At the PBE0 level, K2Te3 (space group No. 62) (+2.4% shear strain between [010] and [001]) shows a theoretical min. direct gap of 2.274 eV.
According to GLLB-SC, tetragonal SrTiO3 (space group I4/mcm) (+1.5% biaxial strain in the (001) plane) has a theoretical min. direct gap of 3.891 eV. In experiments on unstrained SrTiO3 (I4/mcm), the band gap is 3.2 eV (single crystal, 4.2 K, spectroscopic ellipsometry).
According to HSEsol, ordered Al0.25In0.75P (space group No. 215) has a theoretical min. direct gap of 1.810 eV. As measured, Al0.25In0.75P (alloy, P63mc) has a band gap of 2.05 eV (nanostructure, 300 K, cathodoluminescence).
At the DFT (PBEsol) level, Mg2TlAlBr8 (space group No. 65) shows a theoretical min. direct gap of 1.756 eV.
According to hybrid DFT (HSE06), Mg4GeBr4 (space group No. 215) has a theoretical min. direct gap of 1.349 eV.
According to hybrid DFT (HSE06), phoenicochroite (CrPb2O5) has a theoretical min. direct gap of 3.012 eV.
According to RPBE, ScIn2GaO6 (space group No. 146) has a theoretical min. direct gap of 2.953 eV.
At the hybrid DFT (HSE06) level, cubic ScN (-2.25% biaxial strain in the (001) plane) shows a theoretical min. direct gap of 1.880 eV. Experiment gives unstrained ScN (rock-salt, Fm-3m) a smallest direct gap of 2.1 eV.
At the GW (G0W0 from PBE) level, AlBN2 (space group No. 156) (-3.6% biaxial strain in the (0001) plane, other dimensions held) shows a theoretical min. direct gap of 6.703 eV.
At the PBEsol+D3(BJ) level, ordered Cd0.5Zn0.5Cl2 (space group No. 12) (+4.5% shear strain between [010] and [001]) shows a theoretical min. direct gap of 3.949 eV.
At the DFT (PBE) level, LaScSi2O7 (space group No. 5) (+2.4% biaxial strain in the (010) plane) shows a theoretical min. direct gap of 4.629 eV.
At the LDA (VWN) level, hexagonal BN shows a theoretical min. direct gap of 3.418 eV. In the lab, BN (hexagonal (layered), P63/mmc) shows a smallest direct gap of 6.42 eV (film, 300 K, photocurrent excitation spectroscopy).